DFT results

At the PBE level, a 2D sheet of Bi4Sb2Se9 shows a hole effective mass mh* harmonically averaged over directions of 0.801 m_e.

According to PET-MAD-S 1.6 (machine-learned potential), In2TeS (Pmn21) has a cell volume per atom of 29.3 Å3/atom.

According to PBE, Co3Ni5Si8 (Pm) (+2% uniaxial strain along [001], other dimensions held) has an average nearest-neighbor distance ⟨dNN⟩ of 2.295 Å, a shortest bond length from Co to its first coordination sphere of 2.267 Å and a largest Co–ligand distance in the first coordination shell of 2.790 Å.

At the PET-OMat-S (machine-learned potential) level, Hf2ZrSiO8 (I-4m2) (under biaxial strain of +1.5% in the (001) plane) shows a strain energy of 5.530 meV atom⁻¹ and a mean in-plane stress σ∥ (positive = tensile) of 4.759 GPa.

At the PBE level, CdTe (cadmium telluride) (P63mc) shows a hole effective mass mh* harmonically averaged over directions of 0.163 m_e. When CdTe (F-43m) is measured, the hole mass is 0.72 mₑ (of the heavy hole).

According to PBE, Mg2ScTaO6 (Pmm2) has a formation enthalpy of -2.70 eV per atom.

According to LDA, ScAlN2 (C2/m) (under biaxial strain of +0.8% in the (010) plane) has a cell volume per atom of 9.7 Å3/atom.

According to PBE, AuCu2Co (F-43m) has a formation enthalpy of 0.21 eV per atom.